{"compound": "C15 YIr2", "system": "under biaxial strain of -1.5% in the (001) plane, other dimensions fixed", "method": "DFT-PBE", "density of states within about 0.2 eV of the Fermi energy [states/eV per atom]": 0.579}
{"compound": "Sn2Si4C3Ge3", "space_group": "P3m1", "method": "rev-vdW-DF2", "density of states within about 0.4 eV of the Fermi energy [states/eV per atom]": 0.194}
{"compound": "ZrTe2 (zirconium ditelluride)", "system": "two-dimensional structure", "method": "DFT-r2SCAN", "density of states within about 0.2 eV of the Fermi energy [states/eV per atom]": 0.164}
{"compound": "Sr2HfPbO6", "space_group": "P4/mmm", "system": "at the lattice parameters of Sr2HfTiO6", "method": "DFT-PBEsol", "computed minimum direct band gap [eV]": 2.466}
{"compound": "HfZrTaN3", "space_group": "P21/m", "method": "PET-OMat-S (machine-learned potential)", "polycrystalline shear modulus in the Voigt-Reuss-Hill approximation [GPa]": 111.5, "Hill Young's modulus EH [GPa]": 293.6, "VRH Poisson's ratio": 0.317, "polycrystalline longitudinal sound velocity [km/s]": 5.920, "aggregate shear-wave velocity VS [km/s]": 3.066, "Debye temperature from elastic constants [K]": 452.7}
{"compound": "Zr2WMoN4", "space_group": "Cm", "system": "-0.5% biaxial strain in the (001) plane", "method": "DFT-PBEsol", "density of states within about 0.2 eV of the Fermi energy [states/eV per atom]": 0.313, "energy relative to the unstrained structure [meV per atom]": 1.220, "mean biaxial stress (tension positive) [GPa]": -3.351}
{"compound": "YGa3N4", "space_group": "Pm-3m", "method": "rSCAN", "computed electronic band gap [eV]": 0.00}
{"compound": "SnGe3O8", "space_group": "Cmmm", "system": "under uniaxial strain of +2.4% in the [010] direction, other dimensions fixed", "method": "revPBE+D3(BJ)", "electron effective mass [m_e]": 0.18}
{"compound": "Ga2YB3As6", "space_group": "P3m1", "method": "rev-vdW-DF2", "ρ_calc [g/cm3]": 5.564, "average nearest-neighbour interatomic distance [Å]": 2.298, "lattice constant a [Å]": 3.494, "lattice parameter c [Å]": 20.05, "avg. NN distance at the Y site (6 neighbors) [Å]": 2.908}
{"compound": "CdZnS2", "space_group": "R3m", "method": "DFT-r2SCAN", "V/N [Å³/atom]": 22.4}
{"compound": "V2Se3Te", "system": "two-dimensional structure, -1.2% equibiaxial in-plane strain", "method": "DFT-r2SCAN", "magnetic moment per atom [Bohr magnetons per atom]": 0.33}
{"compound": "Co4Ag", "space_group": "C2", "system": "applied [100]–[010] shear of +2.25%", "method": "PET-OMat-S (machine-learned potential)", "energy relative to the unstrained structure [meV per atom]": 1.136, "shear stress [GPa]": 1.300}
{"compound": "Mo4As3P", "space_group": "C2", "method": "DFT (LDA)", "V/N [Å³/atom]": 15.2}
{"compound": "Hf5CuSn3", "space_group": "P63/mcm", "system": "under 2 GPa pressure", "method": "DFT-r2SCAN", "V/N [Å³/atom]": 20.1}
{"compound": "Li2AuAs", "space_group": "Fm-3m", "method": "DFT (LDA)", "lowest q = 0 optical phonon frequency ν_opt (minus sign if imaginary) [1/cm]": 93.60}
{"compound": "hexagonal manganese telluride", "lab value": "ordered moment 4.35 μB (single crystal, for Mn, single-crystal neutron diffraction at 90 K)", "method": "DFT-r2SCAN", "maximum atom-resolved spin moment [μB]": 4.250}
{"compound": "KPdS6I", "space_group": "P312", "method": "DFT-PBEsol", "ρ_calc [g/cm3]": 3.217, "average nearest-neighbour interatomic distance [Å]": 2.451, "lattice constant a [Å]": 6.124, "lattice parameter c [Å]": 7.387, "avg. NN distance at the Pd site (6 neighbors) [Å]": 2.338}
{"compound": "PtPdSi2", "space_group": "Pmn21", "system": "uniaxial [100] strain of +2.4%", "method": "DFT-r2SCAN", "density of states within about 0.2 eV of the Fermi energy [states/eV per atom]": 0.209}
{"compound": "InGa4As5", "space_group": "R3m", "method": "MACE-MPA-0 (machine-learned potential)", "remark": "without LO-TO splitting", "highest optical phonon frequency at Γ [1/cm]": 250}
{"compound": "Cd2Bi", "space_group": "P63/mmc", "system": "on the lattice of In2Bi", "method": "DFT-PBEsol", "remark": "doubtful", "density of states within about 0.2 eV of the Fermi energy [states/eV per atom]": 0.533}
{"compound": "AgCuO", "space_group": "Cmme", "method": "DFT (LDA)", "remark": "doubtful: it relaxed to a cell whose proportions differ from the given one's by over 8%; without LO-TO splitting", "highest optical phonon frequency at Γ [1/cm]": 694}
{"compound": "CdI2 (cadmium iodide)", "system": "two-dimensional structure", "method": "DFT (LDA)", "IP [eV]": 6.41}
{"compound": "Sr2AlTaTe6", "space_group": "C2/m", "method": "MACE-MPA-0 (machine-learned potential)", "remark": "without LO-TO splitting", "highest optical phonon frequency at Γ [1/cm]": 230}
{"compound": "RuNi3Si4", "space_group": "R3", "method": "WC", "remark": "doubtful: it includes the strain energy of another functional's geometry", "formation energy per atom [eV per atom]": -0.58}
{"compound": "LuGaO3", "space_group": "P63/mmc", "method": "rSCAN", "formation energy per atom [eV per atom]": -2.97}
{"compound": "WTiO4", "space_group": "Cmmm", "system": "(100) plane strained biaxially by -0.5%", "method": "PET-OMAD-S (machine-learned potential)", "V/N [Å³/atom]": 10.7}
{"compound": "Al2O3 (alumina)", "space_group": "R-3", "system": "uniaxial [0001] strain of +1%", "lab value": "unstrained Al2O3 (R-3c): electronic permittivity 3.1 (single crystal, 300 K); unstrained Al2O3 (corundum, R-3c): size of the birefringence 0.008 (single crystal, visible); unstrained Al2O3 (sapphire, R-3c): refractive index 1.76 (visible)", "method": "PBE+D3(BJ)", "lowest q = 0 optical phonon frequency ν_opt (minus sign if imaginary) [1/cm]": 268.7, "mean high-frequency relative permittivity": 3.147, "orientationally averaged refractive index in the long-wavelength limit": 1.774, "linear birefringence (e-ray index minus o-ray index)": -0.037}
{"compound": "Na3Ag3CoO4", "space_group": "P63mc", "method": "PBE+U", "lattice constant a [Å]": 7.711, "lattice parameter c [Å]": 6.122}
{"compound": "Pb5Ge11", "space_group": "P3m1", "system": "(0001) plane strained biaxially by +3%", "method": "PET-OMat-S (machine-learned potential)", "V/N [Å³/atom]": 31.2}
{"compound": "cubic tungsten trioxide", "method": "DFT-r2SCAN", "polycrystalline shear modulus in the Voigt-Reuss-Hill approximation [GPa]": 137.9, "Hill Young's modulus EH [GPa]": 350.9, "elastic constant C11 [GPa]": 668.1, "elastic constant C12 [GPa]": 50.25, "elastic constant C44 [GPa]": 74.85}
{"compound": "TaTi3Si4", "space_group": "Pmmm", "system": "(001) plane strained biaxially by +0.8%", "method": "DFT-r2SCAN", "computed electronic band gap [eV]": 0.00}
{"compound": "half-Heusler copper manganese antimonide", "system": "at the lattice parameters of MnPtSb", "lab value": "unstrained MnCuSb (cubic half-Heusler, F-43m): ordered moment 3.95 μB (for Mn)", "method": "DFT-PBE", "density of states within about 0.2 eV of the Fermi energy [states/eV per atom]": 0.443, "average vF [10⁵ m/s]": 5.357, "spin polarization around the Fermi energy [%]": -16.35, "maximum atom-resolved spin moment [μB]": 4.428}